Calculated properties

We ran r2SCAN on Cu64Cl (space group No. 225) (no spin) and found that its theoretical density is 8.96 g/cm^3, its E_coh is 3.79 eV/atom and its DOS at EF is 0.271 per eV per atom. When the (411) V2Cr3Si3 surface (space group No. 72) is calculated with r2SCAN, the surface energy per unit area is 2.15 J m⁻². When the (211) surface of Hf2TcGa2 (space group P4/mbm) is calculated with r2SCAN, the work function φ is 4.38 eV. When La4B6O15 (space group No. 15) is calculated with LDA, the surface energy weighted by Wulff facet area fractions is 0.98 J m⁻², the percentage area of the main crystallographic form in the equilibrium habit is 36 %, the flatness of the crystal's equilibrium form is 1.14, the crystal elongation from the Wulff construction is 1.389, the sphericity of the Wulff shape is 0.87 and the formation energy of a 5 nm nanoparticle is -3.210 eV/atom. When UMn6Ge6 (space group No. 71) is calculated with r2SCAN, the atomic volume is 14.8 Å3/atom. When the (001) surface of CaGeO3 (space group I41/a) (another cut) is calculated with r2SCAN (remark: may be polar), the surface energy per unit area is 1.38 J m⁻². We ran r²SCAN+rVV10 on Bi2OTe2 (space group No. 129) and found that its total magnetic moment per atom is 0.00 μB per atom. We ran HSE06 on Hg2GeTe4 (space group I-42m) and found that its theoretical bandgap is 1.15 eV. When Hg2GeTe4 (I-4) is measured, the band gap is 0.4 eV (polycrystal, Goldsmid-Sharp estimate from the measured Seebeck maximum). We ran r2SCAN on the (010) Ca2Ga2O5 surface (space group No. 46) (remark: on (010), nearest to Ga and O) and found that its energy barrier for H2 dissociation from the molecularly adsorbed state (r²SCAN) is 0.35 eV, its r2SCAN E_act for surface dissociation of H2 (gas-phase initial state) is 0.238 eV and its ETS for H2 dissociation in r2SCAN is 0.24 eV. When H at an interstitial site (H_i) in Sc2GeN (space group No. 194) is calculated with r2SCAN, the net cell magnetic moment change ΔM for one added H atom is 0.00 μB. We ran PBEsol on ordered TiGe0.5Si1.5 (space group No. 59) and found that its theoretical bandgap is 0.00 eV. When molybdenum dinitride (space group No. 227) is calculated with r2SCAN, the incompressibility is 118 GPa. As measured, MoN2 (3-layer polytype, R3m) has a bulk modulus of 77 GPa (powder, 300 K, synchrotron XRD in diamond-anvil cell).